First-principles data

As measured, CaS (Fm-3m) has a zone-centre LO phonon of 342 cm⁻¹. When rock-salt CaS [#225] is calculated with PBE+D3, the frequency of the highest optical mode at Γ with LO–TO splitting is 350 cm⁻¹ and the zone-center LO phonon frequency is 350 cm⁻¹.
As measured, Ni3Si (Pm-3m) has a = 3.506 Å. We ran MS2 on L12 Ni₃Si and found that its unit-cell parameter a is 3.458 Å.
We ran r²SCAN+D4 on phenakite-type Li₂MoO₄ and found that its calculated Eg^dir is 4.88 eV.
Experiment gives PtGe (Pnma) a formation enthalpy of -91 kJ/mol (by direct synthesis calorimetry). When MnP-type PtGe [Pnma] is calculated with r²SCAN, corrected for spin-orbit coupling, the heat of formation is -0.44 eV per atom.